{"compound": "Mn2AlB2 MAB phase", "space_group": "Cmmm", "system": "+2.4% biaxial strain in the (001) plane", "method": "HSE06", "remark": "doubtful: the run may have ended in a false, metastable or unconverged electronic or spin state", "net spin moment [μB/atom]": 0.20}
{"compound": "TiFe6Ge4Si2", "space_group": "P6/mmm", "system": "+3% uniaxial strain along [1-100]", "method": "HSE06", "net spin moment [μB/atom]": 0.01}
{"compound": "Co6InSb", "space_group": "P4/mmm", "method": "HSE06", "net spin moment [μB/atom]": 1.25}
{"compound": "Co7Sn", "space_group": "Fm-3m", "method": "PBEsol", "net spin moment [μB/atom]": 1.22}
{"compound": "Pt5Ni7", "space_group": "P2", "method": "PBEsol", "net spin moment [μB/atom]": 0.51}
{"compound": "V4CrCN4", "space_group": "I4mm", "method": "PBEsol", "net spin moment [μB/atom]": 0.16}
{"compound": "NiCo2Sn2", "space_group": "Pmma", "method": "r²SCAN", "net spin moment [μB/atom]": 0.22}
{"compound": "GdAgOSe", "space_group": "P4/nmm", "method": "PBEsol+U+SOC", "net spin moment [μB/atom]": 1.74}
{"compound": "Co8NiPt", "space_group": "P3m1", "method": "rMS-RPBEl", "net spin moment [μB/atom]": 1.50}
{"compound": "Hf3Mn3Ru4Ir2", "space_group": "P4/mmm", "method": "r²SCAN+rVV10", "net spin moment [μB/atom]": 0.98}
{"compound": "Mn3Zn", "space_group": "R-3m", "method": "LDA", "net spin moment [μB/atom]": 0.00}
{"compound": "BiRuF6", "space_group": "R-3", "method": "r²SCAN", "net spin moment [μB/atom]": 0.12}
{"compound": "Fe2Pd2Ni3", "space_group": "C2/m", "method": "LDA+SOC", "net spin moment [μB/atom]": 1.13}
{"compound": "HfTa4Fe", "space_group": "C2/m", "method": "rMS-RPBEl", "net spin moment [μB/atom]": 0.05}
{"compound": "Fe3Pd3Mn2", "space_group": "Pmmm", "system": "-1.6% biaxial strain in the (001) plane", "method": "r²SCAN", "remark": "not the ground state", "net spin moment [μB/atom]": 2.27}
{"compound": "CsCrSb2S7", "space_group": "C2", "system": "120-degree spiral spin configuration", "method": "r²SCAN", "net spin moment [μB/atom]": 0.00}
{"compound": "Co4RhNiAl6", "space_group": "Imm2", "system": "uniaxial [001] strain of -1%", "method": "PBEsol", "net spin moment [μB/atom]": 0.06}
{"compound": "MnCo4Al5", "space_group": "P4/mmm", "method": "AM05", "net spin moment [μB/atom]": 0.18}
{"compound": "Li2PbMnCl6", "space_group": "P-1", "system": "parallel magnetic moments", "method": "HSE06+SOC", "net spin moment [μB/atom]": 0.50}
{"compound": "Ni5B2", "space_group": "Cmmm", "system": "ferromagnetic (100) sheets with alternating magnetization", "method": "PBEsol", "net spin moment [μB/atom]": 0.00}
{"compound": "Li3CeSb2", "space_group": "P-3m1", "system": "sheared by +3.6% between the [11-20] and [1-100] axes", "method": "r²SCAN+SOC", "net spin moment [μB/atom]": 0.17}
{"compound": "NbWFe2Co8", "space_group": "P-4m2", "method": "N12", "net spin moment [μB/atom]": 0.87}
{"compound": "Ti5Co7", "space_group": "P-3m1", "method": "PBEsol", "net spin moment [μB/atom]": 0.14}
{"compound": "CrIr3", "space_group": "Pm-3m", "system": "uniaxial [111] strain of +1.5%", "method": "HSE06", "remark": "doubtful", "net spin moment [μB/atom]": 0.37}
{"compound": "Ba2CoAu", "space_group": "R3m", "method": "PBEsol+SOC", "net spin moment [μB/atom]": 0.20}
{"compound": "VRuCoGa", "space_group": "F-43m", "method": "N12", "net spin moment [μB/atom]": 0.25, "experimental value": "VRuCoGa (alloy, Pm-3m): saturation moment per atom = 0.21 μB (5 K, VSM magnetisation isotherm up to 40 kOe)"}
{"compound": "Mn5Ga", "space_group": "Cmmm", "system": "+1% biaxial strain in the (001) plane, other dimensions held", "method": "r²SCAN", "remark": "doubtful", "net spin moment [μB/atom]": 0.40}
{"compound": "Gd2CrO6", "space_group": "I-42m", "method": "r²SCAN", "net spin moment [μB/atom]": 1.56}
{"compound": "Mn2Fe3Ni2", "space_group": "I4mm", "system": "under biaxial strain of -1% in the (110) plane", "method": "PBEsol", "remark": "doubtful: the cells may be in different spin or electronic states, so their differences needn't come from the stated change", "net spin moment [μB/atom]": 0.44}
{"compound": "Fe5CoGa2", "space_group": "Pbam", "system": "ε = -1.5% along [100], all other strain components zero", "method": "PBEsol", "net spin moment [μB/atom]": 1.62}
{"compound": "EuFCl", "space_group": "P4/nmm", "system": "uniaxial [001] strain of +1%", "method": "PBEsol", "net spin moment [μB/atom]": 2.33}
{"compound": "Ba2OsCoO6", "space_group": "Fm-3m", "method": "PBEsol", "remark": "not the ground state", "net spin moment [μB/atom]": 0.40}